Computed values

Al₂AsSb (space group Pmc2₁, orthorhombic) was studied in PET-OMAD-S (machine-learned potential), where its average volume per atom equals 26 Å^3/atom.
The (11-20) surface of CoAl (space group P-6m2) (4.1 Å film) was studied in DFT-PBEsol, where its N(E) within ~0.2 eV of EF equals 1.300 states/eV per atom and its largest single-site spin moment (m_max) equals 1.067 μ_B.
Arsenic at the sulfur position (site 1 of 3) in HfS₃SeZr (space group P3m1, trigonal) (substitution level 1/12) was studied in PBE+D3(BJ), where its a equals 3.642 Å, its unit cell dimension c equals 11.51 Å, its mean dopant-site bond length (CN = 3) equals 2.689 Å and its lattice volume change on a per-atom basis equals -1.244 %.
Within DFT-r2SCAN, Zn substituting for Al in RuAl2 (space group Fddd) (1 in 16) is found to have an energy of substitution of 1.3 eV.
Within DFT-PBEsol, Si5C3Ge2 (space group C2) is found to have an a of 10.57 Å, a lattice parameter b of 4.815 Å, a unit cell dimension c of 7.535 Å and a conventional unit-cell parameter β of 133.9 deg.
VNbC2 (space group R-3m) was studied in DFT-PBE, where its ΔHf equals -0.5 eV per atom.
The (110) surface of CuAu-I-type MnNi (d_slab = 10.2 Å) was studied in DFT-PBE, where its surface energy σ equals 1.7 J/m^2.
The (010) surface of In3AsSb2 (space group Imm2) (13.5 Å film) was studied in revTPSS, where its E_vac − E_CBM equals 4.2 eV.
Within DFT-PBEsol, the (101) surface of collapsed tetragonal CaFe2As2 (space group I4/mmm) (3.7 Å film) (remark: doubtful) is found to have an avg. NN distance rNN of 2.372 Å, a film thickness (nucleus to nucleus) of 3.398 Å and a shortest interatomic distance d_min of 2.249 Å.
A (10-10) film of AlAs₃GaIn (thickness ≈ 7 Å, indices referred to the ordered cell) was studied in DFT-PBEsol, where its a equals 4.092 Å, its lattice parameter b equals 20.26 Å, its avg. NN distance rNN equals 2.461 Å and its thickness t measured between outermost atomic centres equals 5.498 Å.
Within HSE06@PBE, the (101̄0) surface of BaCa₂F₆ (space group P3̄m1, trigonal) (d_slab = 14.0 Å) is found to have an IP of 8.5 eV.
Ti4C3N (space group R-3m) was studied in DFT-r2SCAN (remark: doubtful: it includes the strain energy of another functional's geometry), where its ΔHf equals -1.3 eV per atom.
The (001) surface of PdSeS (space group P21/c) (11.6 Å film) was studied in DFT-PBE, where its N(E) within ~0.2 eV of EF equals 0.280 states/eV per atom.
The (001) surface of fcc Pt (d_slab = 15.7 Å) was studied in WC, where its vacuum work function equals 5.8 eV. In the lab, Pt (Fm-3m) shows a work function of 5.3 eV (electrode metal).
Within DFT-PBEsol, the (11-20) surface of TiMoC (space group P3m1) (7.5 Å film) is found to have an avg. NN distance rNN of 2.042 Å, a film thickness (nucleus to nucleus) of 5.919 Å and a shortest interatomic distance d_min of 1.982 Å.
Within DFT-r2SCAN, the (100) surface of Ag₂AsKO₄ (space group I4̄2m, tetragonal) (d_slab = 14.7 Å) is found to have an IP of 5.4 eV.
The (101̄0) surface of AgAu (space group R3̄m, rhombohedral) (d_slab = 6.8 Å) was studied in WC, where its computed bandgap equals 0.0 eV.
The (110) surface of body-centered cubic Ta (d_slab = 18.6 Å) was studied in DFT-PBEsol, where its avg. NN distance rNN equals 2.801 Å, its film thickness (nucleus to nucleus) equals 16.05 Å and its shortest interatomic distance d_min equals 2.766 Å.
Within DFT-PBE, CdS₃Zn₂ (space group I4̄m2, tetragonal) is found to have a computed largest energy gap near the Fermi level of 1.536 eV and a computed E_gap (HOMO-LUMO) of 1.536 eV.
Within DFT-PBE, the (112̄0) surface of Ti (space group P6/mmm, hexagonal) (d_slab = 4.5 Å) (remark: doubtful: it includes the strain energy of another functional's geometry) is found to have a surface energy σ of 2.1 J/m^2. Experiment gives Ti (P63/mmc) a mean surface energy of 1.7 J/m².
A neutral osmium vacancy defect in orthorhombic B₂Os (24-atom cell, Os-rich growth conditions) was studied in PET-MAD-S 1.6 (machine-learned potential), where its ΔEf equals 3.8 eV.
The (11-20) surface of Sc2CO (space group P-6m2) (3.8 Å film) was studied in DFT-PBEsol, where its IP equals 2.9 eV.
Within SevenNet-l3i5 (machine-learned potential), TiPtNiAl3 (space group Amm2) (remark: doubtful: it relaxed to a cell whose proportions differ from the given one's by over 8%) is found to have an average volume per atom of 14 Å^3/atom.
marcasite FeTe2 (space group Pnnm) was studied in SevenNet-0 (machine-learned potential), where its average volume per atom equals 21 Å^3/atom. In experiments on it, the volume is 21.44 Å³/atom (diffraction).